Simulation summary

r2SCAN meta-GGA gives the cesium vanadium selenide Cs3VSe4 (I-43m, no. 217) an atomic volume of 40.0 Å³/atom.

r2SCAN meta-GGA gives the tungsten nickel boride WNiB (Pnma, no. 62) a formation energy from the elements of -0.37 eV per atom.

GGA-PBE predicts that Ti5SiSb2 (I4/mcm, no. 140) has a K0 of 123 GPa.

r2SCAN meta-GGA predicts that the titanium niobium silicide TiNbSi (Pnma, no. 62) has a total magnetic moment per atom of 0.00 μ_B/atom.

r²SCAN+rVV10 gives Ba2PdO2Cl2 (I4/mmm, no. 139) an atomic volume of 20.4 Å³/atom.

r²SCAN+rVV10 gives the barium chromium telluride Ba3CrTe5 (P63/mcm, no. 193) a theoretical energy band gap of 0.00 eV.

r2SCAN meta-GGA gives Hg6Ge3Se11 (P1, no. 1) a mass density of 6.63 g/cm³, an E_compound − E_competing phases of 43 meV/atom and a cohesive energy Ec of 2.35 eV per atom.

GGA-PBE gives the potassium telluride K6Te5 (R-3, no. 148) an atomic volume of 45.6 Å³/atom.

HSE06 hybrid DFT gives Zn3In2S6 (P3m1) a theoretical minimum direct band gap of 1.14 eV. When Zn3In2S6 (P3m1) is measured, the band gap is 2.8 eV (optical absorption).

HSE06 hybrid DFT predicts that the barium copper aluminum sulfide Ba2CuAlS4 (Fddd, no. 70) has a theoretical minimum direct band gap of 3.29 eV, a mass density of 4.14 g/cm³ and an E_compound − E_competing phases of 46 meV/atom.

r2SCAN meta-GGA predicts that Nb4C3 (R-3m) has a mass density of 7.74 g/cm³, an E_compound − E_competing phases of 27 meV/atom, a cohesive energy Ec of 7.59 eV per atom and a DOS(EF) of 0.26 per eV per atom.

r²SCAN+U predicts that the zinc iron titanium oxide ZnFeTiO4 (Imma, no. 74) has a theoretical energy band gap of 0.78 eV.

HSE06 hybrid DFT gives CrNbO4 (Imma) a theoretical energy band gap of 2.83 eV. In the lab, CrNbO4 (alloy, P42/mnm) shows a band gap of 2.39 eV (UV-vis diffuse reflectance).

r²SCAN+rVV10 predicts that BaRuF6 (R-3) has a theoretical energy band gap of 0.59 eV.

r²SCAN+U gives Ag2Mn3O8 (R-3m) a total magnetic moment per atom of 0.54 μ_B/atom.

r2SCAN meta-GGA predicts that the hafnium titanium carbide HfTi8C (R3m, no. 160) has a formation energy from the elements of -0.17 eV per atom.

r2SCAN meta-GGA predicts that the Eu-Rh-Pt compound Eu2RhPt (Amm2, no. 38) has a mass density of 10.60 g/cm³, an E_compound − E_competing phases of 94 meV/atom, a cohesive energy Ec of 4.56 eV per atom and a DOS(EF) of 1.65 per eV per atom.

r²SCAN+rVV10 predicts that AuBrF (Ibam, no. 72) has a theoretical minimum direct band gap of 1.54 eV.

r2SCAN meta-GGA predicts that the sodium manganese oxide NaMn4O8 (C2/m, no. 12) has a formation energy from the elements of -2.02 eV per atom.

r2SCAN meta-GGA predicts that the strontium hafnium zirconium oxide Sr2HfZrO6 (C2/m, no. 12) has an energy released on reaction with ice of 0.09 eV per molecule.

r2SCAN meta-GGA gives the cesium calcium palladium fluoride Cs2CaPdF6 (I4/mmm, no. 139) a formation energy from the elements of -2.89 eV per atom.

an optimally tuned hybrid with spin-orbit coupling gives K4WO4Te (Pm, no. 6) a theoretical energy band gap of 4.11 eV.

r2SCAN meta-GGA predicts that the iron cobalt boride Fe3CoB2 (Fmm2, no. 42) has a formation energy from the elements of -0.23 eV per atom.

r2SCAN meta-GGA gives the gadolinium osmium oxide Gd2OsO7 (P-1, no. 2) a mass density of 6.83 g/cm³, an E_compound − E_competing phases of 62 meV/atom and a cohesive energy Ec of 5.92 eV per atom.